Computed values

GGA-PBE run on zinc-blende BAs finished: mean electronic relative permittivity = 9.862, long-wavelength refractive index (mean over directions) = 3.140, birefringence (extraordinary less ordinary index) = 0.000; vs measured: refractive index = 3.04 (at 908 nm, Fabry-Perot interference)
DFT-LDA run on HfWZn6 (P4/mmm) finished: volume = 14.1 Å³/atom
GGA-PBE run on Ca2Au2Pb (P4/mbm), +2% uniaxial strain along [110] (remark: doubtful) finished: energy relative to the unstrained cell = 2.223 meV/atom
GGA-PBE run on NaNbCl6, sheet, +1.5% biaxial strain in its plane finished: theoretical band gap = 2.33 eV